CoFe₂Si [F-43m, No. 216], in the Fe₂CoGe lattice by DFT-PBEsol → minimum optical phonon frequency ω_min at the Γ point (imaginary modes negative) 236.8 cm^-1
Mg₅CaP₄ [P-3m1, No. 164], +0.8% isotropic strain within the (0001) plane by PBEsol+D3 → strain energy per atom 1.434 meV per atom, average in-plane stress (tensile positive) 1.170 GPa
BiSb3STe5 [Pm], -1.2% uniaxial strain along [001] by rev-vdW-DF2 → average volume per atom 32.7 Å3/atom
Al₂BaTe₄ [I422, No. 97] by DFT (LDA) → average volume per atom 32.9 Å3/atom; vs lab value: Al2BaTe4 (P4/nbm): volume = 34.77 Å³/atom (diffraction)